strontium oxide SrO in P63/mmc, #194, (11-20) biaxial strain, ε = -2%
functional: DFT-LDA
V/N: 15.7 Å^3/atom
experimental value: unstrained SrO (Fm-3m): volume 17.01 Å³/atom (diffraction)

cesium indium fluoride Cs3InF4 in R3m, #160
functional: HSE06 hybrid DFT
V/N: 27.4 Å^3/atom

C48H20Cl4 in P-1, at 2 GPa
functional: PET-MAD-S 1.6+D3(BJ) (machine-learned potential)
V/N: 9.3 Å^3/atom
experimental value: C48H20Cl4 (P-1) at ambient pressure: volume 10.75 Å³/atom (200 K, diffraction)

CoRh6Pt intermetallic in P4/mmm, #123
functional: PET-OMat-S (machine-learned potential)
V/N: 13.9 Å^3/atom

zirconium tungsten carbide ZrW2C2 in Immm, #71
functional: DFT (PBEsol)
V/N: 13.1 Å^3/atom

BaIrPb intermetallic in P4/nmm, #129, under 4 GPa pressure
functional: PET-OMat-S (machine-learned potential)
V/N: 27.6 Å^3/atom

cubic BaFeO3 in Pm-3m
functional: TM
V/N: 12.0 Å^3/atom
experimental value: BaFeO3 (R3m): volume 13.08 Å³/atom (293 K, diffraction)

hexagonal-diamond Ge, (11-20) biaxial strain, ε = +3%
functional: HSE06 hybrid DFT
V/N: 24.1 Å^3/atom
experimental value: unstrained Ge (Fd-3m): volume 22.63 Å³/atom (298 K, diffraction)

CdHgSSe in P3m1, -1.6% biaxial strain in the (0001) plane
functional: PBEsol+D3(BJ)
V/N: 26.1 Å^3/atom

C5H12O4 in I-4, at 6 GPa
functional: rVV10
V/N: 6.3 Å^3/atom
experimental value: C5H12O4 (I-4) at ambient pressure: volume 7.49 Å³/atom (15 K, diffraction)

zirconium nickel germanide ZrNiGe in P4/nmm, #129, under 15 GPa pressure
functional: DFT (PBEsol)
V/N: 14.3 Å^3/atom

Mg2CoZn3 intermetallic in R-3m, #166
functional: DFT (PBEsol)
V/N: 14.7 Å^3/atom